Computed values

Calculations on CuCs₂Cl₄ in Pnma with vdW-DF3-opt2 yield a spin moment of copper of 0.49 μB.

With PBE, we obtain for francisite (BiCu₃O₈Se₂Cl) a spin moment of copper of 0.57 μB.

With PBE+D3, we obtain for CuBa₂TeO₆ in C2/m a spin moment of copper of 0.54 μB.

With r2SCAN0, we obtain for monoclinic CuF₂ a spin moment of copper of 0.85 μB. Measurements on it find an ordered moment of 0.75 μB (monoclinic distorted rutile, for Cu, neutron powder diffraction).